TM gives SrCuBi (P-6m2) a density of states within about 0.2 eV of the Fermi energy of 0.296 states/eV per atom and an average Fermi velocity of 3.857 10⁵ m/s.
PBEsol gives ZrNbCAs (11-20) (P-3m1) (thickness t = 8.4 Å) a surface energy σ of 2.5 J m-2.
rVV10 gives a nanosheet of γ-H₄NI (2 ML) an ionization energy of 6.7 eV.
GW (G₀W₀@PBEsol) gives Cs₂TeCl₄Br₂ (101) (I4/mmm) (thickness t = 12.2 Å) a theoretical E_gap of 4.6 eV.
r²SCANh gives substitutional Hf on the Zr site in LiZrPdAl (F-43m) (1 out of 8) a theoretical largest gap near E_F of 1.323 eV and a theoretical occupied-unoccupied gap of 1.323 eV.
LDA predicts that a neutral Sn vacancy in Ca2La3Sn3 (P63/mcm) (32-atom cell) has a density of states within about 0.4 eV of the Fermi energy of 0.739 states/eV per atom.
TASK gives the (110) surface of wolframite-type ScTaO4 (P2/c) (3.7 Å film) an ionization energy of 7.1 eV.
r²SCAN+rVV10 predicts that substitutional Sb on the As site (4-fold site) in YCuAs₂ (C2/m) (1 out of 16) (remark: doubtful: the cells may differ in a second way, such as a distortion that only some of them made, so their differences needn't come from the stated change) has a density of states within about 0.4 eV of the Fermi energy of 0.180 states/eV per atom.
HSE06 gives the (100) surface of SrIrCoB2 (I-4m2) (7.5 Å film) (remark: doubtful: it includes the strain energy of another functional's geometry) a surface energy σ of 2.1 J m-2.
PBEsol predicts that substitutional Zr on the Er site in RbErO₂ (R-3m) (1 out of 7) has a M_tot per cell of 17 μ_B and a largest atomic spin magnetic moment of 2.740 μ_B.
Experiment gives Ba3Nb2O8 (R-3m) a volume of 17.29 Å³/atom (diffraction). PBEsol predicts that palmierite-type Ba₃Nb₂O₈ (R-3m) has a mean atomic volume of 17 Å3/atom.
r2SCAN gives a neutral Y vacancy (site 3 of 3) in MgY5Sc4 (P4/mmm) (40-atom cell, from the pure elements) (remark: doubtful: it includes the strain energy of another functional's geometry) a formation energy of 1.9 eV.
r²SCAN+D3(BJ)-ATM gives the (010) surface of Ca2Ir2InSn3 (Cm) (10.8 Å film) a density of states within about 0.2 eV of the Fermi energy of 0.549 states/eV per atom.
r²SCAN+D3(BJ) gives a neutral Pt self-interstitial in HfTa₂Pt₂S₁₀ (P-1) (30-atom cell, chemical potentials of the pure elements) a formation energy of 0.9 eV.
HSE06 gives Mg substituting for Zn in ilmenite-type ZnSiO3 (R-3) (1 in 14) a theoretical largest gap near E_F of 6.033 eV and a theoretical occupied-unoccupied gap of 6.033 eV.
In the lab, undoped Zr3N4 (cubic Th3P4 type, I-43d) shows a band gap of 1.6 eV (direct; spectroscopy combined with theory, soft X-ray spectroscopy). WC gives substitutional Rh on the Zr site in c-Zr₃N₄ (I-43d) (x_Rh = 8.33%) a theoretical largest gap near E_F of 0.426 eV and a theoretical occupied-unoccupied gap of 0.000 eV.